crystal, space group, case, method, volume per atom [Å3/atom], measured
La₂TiFeO₆, "P4/mmm, No. 123", -, CHGNet 0.3.0 (machine-learned potential), 12.4, -
ZrNb5N6, R32, -, DFT (LDA), 10.4, -
Sc₂In₂Al₃N₇, "R3m, No. 160", +3% isotropic strain within the (0001) plane, DFT-PBEsol, 10.9, -
AuCuIn, "Cmcm, No. 63", +1% isotropic strain within the (001) plane, DFT-PBE, 17.8, -
Sn₄Se₅S₃, "Cm, No. 8", -2% isotropic strain within the (010) plane, PET-MAD-S 1.6 (machine-learned potential), 25.0, -
RuIrCo, "P3m1, No. 156", -0.75% isotropic strain within the (0001) plane, SevenNet-l3i5 (machine-learned potential), 13.2, -
PtCu5, Cmmm, +2% uniaxial strain along [001], MEAM (force field), 12.4, -
face-centered cubic Rh, -, at p = 6 GPa, DFT (LDA), 13.0, Rh (Fm-3m) at ambient pressure: volume 13.75 Å³/atom (diffraction)
TiNb₅N₆, "Cmmm, No. 65", -, DFT-PBE, 10.6, -
NaAuTe, "P6₃/mmc, No. 194", -, PET-OMat-S (machine-learned potential), 27.9, volume 25.54 Å³/atom (diffraction)
TaAl₂, "Fm3̄m, No. 225", -, AM05, 19.7, -
Tc2Al, I4/mmm, -, DFT-PBEsol, 13.7, -
t-HfO₂, -, at p = 8 GPa, PET-OMAD-S+D3(BJ) (machine-learned potential), 10.3, HfO2 (P21/c) at ambient pressure: volume 11.53 Å³/atom (diffraction)
HgZn₃S₄, "Cm, No. 8", -, SevenNet-0 (machine-learned potential), 21.8, -
NiSb, F-43m, -, PW91, 23.1, NiSb (P63/mmc): volume 17.28 Å³/atom (diffraction)
cubic K₃Bi, -, -, DFT-PBEsol, 39.1, K3Bi (P63/mmc): volume 45.17 Å³/atom (diffraction)
NiSbSe₄, "P2/m, No. 10", +0.75% isotropic strain within the (001) plane, revPBE, 23.4, -
HfSnSi₂O₈, "Immm, No. 71", -, PET-MAD-S 1.6+D3(BJ) (machine-learned potential), 9.9, -
cubic ReO₃, -, uniaxially strained by -1% along [001], DFT-PBE, 13.4, unstrained ReO3 (Pm-3m): volume 13.02 Å³/atom (diffraction)
InGa₂AlSb₄, "Cm, No. 8", at p = 1.5 GPa, PET-OMat-S (machine-learned potential), 30.6, -
InP, "P6₃mc, No. 186", at p = 10 GPa, GFN1-xTB (tight binding), 23.9, InP (F-43m) at ambient pressure: volume 25.27 Å³/atom (diffraction)
Zn₃InGaO₆, "R3m, No. 160", -, r2SCAN+D3(BJ), 11.6, -
HfWSi4, F222, -, DFT-PBEsol, 14.6, -
Cu₃PS₄, "Pm, No. 6", -1.6% isotropic strain within the (001) plane, DFT (LDA), 16.4, unstrained Cu3PS4 (Pmn21): volume 17.52 Å³/atom (diffraction)